First-principles data

Calculations on NaHClBr (0 1 0) (Cm, monoclinic) (d_slab = 4.4 Å) with PBEsol+D3(BJ) yield a computed minimum direct energy gap of 4.921 eV.
Calculations on the (001) surface of NaGaAs (C2/m) (21.3 Å film) with HISS yield a computed minimum direct energy gap of 1.355 eV.
Calculations on TiRb2Cl4Br2 (1 0 0) (I4/mmm, tetragonal) (d_slab = 14.3 Å) with PBEsol yield a computed minimum direct energy gap of 1.826 eV.
With PBEsol, we obtain for GaAuSe2 (Pna21, orthorhombic) a computed minimum direct energy gap of 1.064 eV.
Calculations on Ca2CdAsBi (1 0 0) (Cmc21, orthorhombic) (d_slab = 6.7 Å) with HISS+SOC yield a computed minimum direct energy gap of 0.399 eV.
With HSE06, we obtain for Sr5N2Se2 (1 1 0) (C2/m, monoclinic) (d_slab = 9.2 Å) a computed minimum direct energy gap of 1.602 eV.
With HSE06+D3, we obtain for an atomically thin sheet of InSeF (C2/m, monoclinic) (layer count 1) a computed minimum direct energy gap of 2.952 eV.
Calculations on ZnYAsO (11-20) (R-3m, rhombohedral) (d_slab = 9.8 Å) with r2SCAN yield a computed minimum direct energy gap of 1.339 eV. Measurements on bulk ZnYAsO (P4/nmm) find a band gap of 1.9 eV (optical).
With HISS, we obtain for a (11-20) surface slab of CuKCl2 (~10 Å thick, indexed on the ordered crystal's axes, outermost K replaced by Na) a computed minimum direct energy gap of 5.478 eV.
Calculations on CdMg2S2Se (1 0 0) (Cmc21, orthorhombic) (d_slab = 18.5 Å) with HISS yield a computed minimum direct energy gap of 3.962 eV.
Calculations on Sn3CdSe4 (10-10) (R-3m, rhombohedral) (d_slab = 3.6 Å) with HSE06 yield a computed minimum direct energy gap of 0.757 eV.
With HSE06, we obtain for BiAgCa (10-10) (P63mc, hexagonal) (d_slab = 4.2 Å) a computed minimum direct energy gap of 0.906 eV.
With HSE06, we obtain for Zn2SrAs2 (1 0 1) (I4/mmm, tetragonal) (d_slab = 11.5 Å) a computed minimum direct energy gap of 1.381 eV.
With HSE06+D3, we obtain for an atomically thin sheet of Bi2ScSbTe6 (Pm, monoclinic) (layer count 1) a computed minimum direct energy gap of 1.645 eV.
With r2SCAN, we obtain for BiAgSrBa (1 1 0) (F-43m, cubic) (d_slab = 11.5 Å) a computed minimum direct energy gap of 0.423 eV.
With HSE06, we obtain for AlZnNO (1 0 0) (Pca21, orthorhombic) (d_slab = 11.0 Å) a computed minimum direct energy gap of 3.086 eV.